Computed values

formula & symmetry & theory & volume per atom [A^3/atom] & observed \\
\hline
ytterbium iron oxide YbFe$_{2}$O$_{4}$ & No. 166 & r2SCAN+rVV10 & 12 & volume 12.33 Å³/atom (diffraction) \\
YAG (Y3Al5O12) & Ia-3d & revTPSS & 11 & volume 10.82 Å³/atom (296 K, diffraction) \\